When CuAlSTe in Cc is calculated with HSE03, the calculated bandgap is 2.30 eV. We ran r²SCAN+rVV10 on Sn$_{4}$Rh$_{3}$ in #12 and found that its calculated bandgap is 0.00 eV. We ran HISS on AgNbHf$_{2}$(110) in #123 (thickness t = 7.1 Å) and found that its calculated bandgap is 0.00 eV. We ran r²SCAN+rVV10 on Zn$_{2}$MnN$_{3}$ in #36 (remark: not the ground state; doubtful: the gap is so narrow that the bands may be crossed or inverted) and found that its calculated bandgap is 0.03 eV. When a (110) film of Hf2ZnIn (about 8 Å thick) is calculated with r²SCAN, the calculated bandgap is 0.00 eV. Measurements on PtYbGe (Pnma) find a band gap of 0 eV (a metal, no gap). When PtYbGe in #62 is calculated with HSE, the calculated bandgap is 0.00 eV. We ran GGA-PBEsol on Al8C2S3O5 in P1 and found that its calculated bandgap is 2.40 eV. When GaCuPdLa in #160 is calculated with GGA-PBEsol, the calculated bandgap is 0.00 eV. When ordered Hf$_{0.2}$Zr$_{0.8}$Zn(110) in #123 (thickness t = 4.6 Å) is calculated with r²SCAN, the calculated bandgap is 0.00 eV. We ran HSE on Ga$_{4}$CoCa(001) in #51 (thickness t = 6.8 Å) and found that its calculated bandgap is 0.00 eV. We ran HSE on a (110) slab of Pd$_{2}$ZrMg (roughly 9 Å in thickness, outermost Mg sites occupied by Ga) and found that its calculated bandgap is 0.00 eV. When Sn$_{4}$Co(010) in #68 (thickness t = 5.7 Å) is calculated with HSE, the calculated bandgap is 0.00 eV. When a (100) slab of GaIr$_{2}$CaSi (thickness: approx. 8 Å, indexing: ordered cell, substitution: Sr for outermost Ca) is calculated with GGA-PBEsol, the calculated bandgap is 0.00 eV. We ran HSE on Zn$_{5}$Rh$_{2}$La(010) in #71 (thickness t = 11.2 Å) and found that its calculated bandgap is 0.00 eV. When the (001) surface of Ti2Cr2C3 in C2/m (4.8 Å film) is calculated with DFT-LDA, the calculated bandgap is 0.00 eV. We ran HSEsol+SOC on a (11-20) slab of HfLa$_{2}$MgO$_{6}$ (film thickness ~11 Å) and found that its calculated bandgap is 5.19 eV. We ran GGA-PBEsol on a (110) film of TbPd2Sn (about 10 Å thick, with Pb for the outermost Sn) and found that its calculated bandgap is 0.00 eV. We ran HSE on HgAs$_{2}$ in #164 and found that its calculated bandgap is 0.00 eV. We ran HSEsol on Ga$_{3}$ZnCa(100) in #107 (thickness t = 8.3 Å) and found that its calculated bandgap is 0.00 eV. We ran M06-SX on GaKTe$_{2}$ in #122 and found that its calculated bandgap is 2.24 eV. When BiSnCsBr$_{6}$ in #163 is calculated with HSE, the calculated bandgap is 3.26 eV. We ran r²SCAN on CaGeO3 in R-3 and found that its calculated bandgap is 4.61 eV. When PtRu$_{6}$(11-20) in #166 (thickness t = 4.0 Å) is calculated with r²SCAN+SOC, the calculated bandgap is 0.00 eV. We ran HSE12 on the (100) surface of SrO2 in Cmcm (12.9 Å film) and found that its calculated bandgap is 4.37 eV.